DFT results

CaMnSn [P4/nmm, No. 129] was studied in WC (remark: not the ground state), where its magnetization M equals 1.20 μB/atom.
Within DFT (PBE), Pt$_2$Pd$_4$GeSi$_2$ [Amm2, No. 38] (uniaxial strain ∥ [001]: +1.6%) is found to have a cell volume per atom of 15.1 Å³ per atom.
Within hybrid DFT (HSE06), a sheet of ZnGa2Se4 (on the lattice of ZnGa2S4) is found to have an electron affinity of 2.99 eV.
Y$_2$AlN$_3$ [Immm, No. 71] was studied in DFT (r2SCAN), where its G$_{Hill}$ equals 98.75 GPa, its Young's modulus E in the Hill approximation equals 250.6 GPa, its Poisson's ratio (Voigt–Reuss–Hill average) equals 0.269, its longitudinal sound speed in the polycrystalline material equals 7.628 km s⁻¹ and its v$_t$ (polycrystal) equals 4.290 km s⁻¹.
Within MACE-MPA-0 (machine-learned potential), ZrS2O6 [Pa-3] is found to have a formation energy of -2.03 eV atom⁻¹.
Ni [Fm$\bar{3}$m, No. 225] was studied in revPBE, where its magnetization M equals 0.66 μB/atom. Measurements on Ni (Fm-3m) find a saturation moment per atom of 0.6 μB (bulk value).
L12 LaPb3 [Pm-3m] (+2% biaxial strain in the (001) plane, other dimensions held) was studied in DFT (r2SCAN), where its nearest-neighbor distance averaged over all atoms equals 3.534 Å, its shortest La–X distance (X in the first shell) equals 3.534 Å and its largest La–ligand distance in the first coordination shell equals 3.569 Å.
Within DFT (r2SCAN), BaAl$_2$ZrO$_6$ [R32, No. 155] is found to have a formation energy of -3.21 eV atom⁻¹.
FeNiB2 [Amm2] was studied in DFT (PBEsol), where its magnetization M equals 0.28 μB/atom.
periclase (MgO) (uniaxial strain ∥ [110]: +0.75%) was studied in DFT (PBE), where its cell volume per atom equals 9.6 Å³ per atom. In experiments on unstrained MgO (Fm-3m), the volume is 9.35 Å³/atom (300 K, diffraction).
Within DFT (LDA), MgZn2S3 [Pmn21] is found to have a harmonic mean of the directional hole effective masses of 0.469 m_e.
Within PET-OMat-S (machine-learned potential), D023 ZrAl$_3$ [I4/mmm, No. 139] is found to have a cell volume per atom of 17.5 Å³ per atom. When it is measured, the volume is 17.34 Å³/atom (diffraction).